DFT results

With r²SCAN, we obtain for NaCd2SbTe [P-3m1] a formation energy from the elements of -0.51 eV per atom.
With r²SCAN, we obtain for CoRu2Al3Ge2 [P-1] a formation energy from the elements of -0.43 eV per atom.
With r²SCAN, we obtain for Nb6AuCd [Pm-3] a formation energy from the elements of 0.01 eV per atom.
With r2SCAN+rVV10, we obtain for Na4Mg4Bi3Sb [Pmc21] a formation energy from the elements of -0.51 eV per atom.
With r²SCAN, we obtain for Ni2BeGe2 [P-3m1] a formation energy from the elements of -0.20 eV per atom.
Calculations on Rb2TiSe3 [Cmcm] with r2SCAN+rVV10 yield a formation energy from the elements of -1.47 eV per atom.
With r2SCAN+rVV10, we obtain for TlC2O2 [C2/m] a formation energy from the elements of -0.66 eV per atom.
Calculations on Sr6HgRe12O48 [P222] with r²SCAN yield a formation energy from the elements of -2.16 eV per atom.
Calculations on SbBO4 [I-4] with HSE yield a formation energy from the elements of -1.65 eV per atom.
With GGA-PBEsol, we obtain for YRh2 [Fd-3m] a formation energy from the elements of -0.73 eV per atom. Experimentally, it has a formation enthalpy of -196.2 kJ/mol (powder, direct synthesis calorimetry at 1473 K).
With r²SCAN, we obtain for YCo4B4 [P42/nmc] a formation energy from the elements of -0.42 eV per atom.
Calculations on KBaNbO4 [P4/nmm] with r²SCAN yield a formation energy from the elements of -2.87 eV per atom.
Calculations on KYCu2P2 [P-3m1] with r²SCAN yield a formation energy from the elements of -0.86 eV per atom.
With r²SCAN, we obtain for LiMg2Zr [Fm-3m] a formation energy from the elements of 0.20 eV per atom.
With r²SCAN, we obtain for Ti3O [P-31m] a formation energy from the elements of -1.51 eV per atom.
With r²SCAN, we obtain for K2Hg(SO3)2 [R-3m] a formation energy from the elements of -1.45 eV per atom.
Calculations on AgTaSe2 [P63mc] with r2SCAN+rVV10 yield a formation energy from the elements of -0.59 eV per atom.
Calculations on KNa2BiF6 [R3] with r²SCAN yield a formation energy from the elements of -2.83 eV per atom.
With r2SCAN+rVV10, we obtain for KNaCu5P3 [R3m] a formation energy from the elements of -0.26 eV per atom.
With r²SCAN, we obtain for LuAl2B6 [P6/mmm] a formation energy from the elements of -0.28 eV per atom.
Calculations on Cs2Au3Zn3 [P3m1] with r2SCAN+rVV10 yield a formation energy from the elements of -0.23 eV per atom.
With r2SCAN+rVV10, we obtain for Rb2I6BrCl [P1] a formation energy from the elements of -0.81 eV per atom.
With GGA-PBEsol, we obtain for Ni3CdTlS2 [R-3m] a formation energy from the elements of -0.36 eV per atom.
With r²SCAN, we obtain for NaPd [P63/mmc] a formation energy from the elements of 0.19 eV per atom.
With r2SCAN+rVV10, we obtain for C2ON2 [Cmcm] a formation energy from the elements of 0.03 eV per atom.
Calculations on CaInN [Cmcm] with r2SCAN+rVV10 yield a formation energy from the elements of -0.80 eV per atom.
With r²SCAN, we obtain for Rb2Li2ZrTe4 [Ibam] a formation energy from the elements of -1.22 eV per atom.
Calculations on MgGa2Te2Se2 [P1] with r²SCAN yield a formation energy from the elements of -0.76 eV per atom.
With r2SCAN+rVV10, we obtain for Na2PdAs2 [Cmcm] a formation energy from the elements of -0.50 eV per atom.
Calculations on CaBiS2Cl [C2/m] with r2SCAN+rVV10 yield a formation energy from the elements of -1.55 eV per atom.
Calculations on GaGeO2(PO4) [P1] with r2SCAN+rVV10 yield a formation energy from the elements of -2.11 eV per atom.
Calculations on CsMg4SnSb2 [P4/mmm] with r²SCAN yield a formation energy from the elements of -0.49 eV per atom.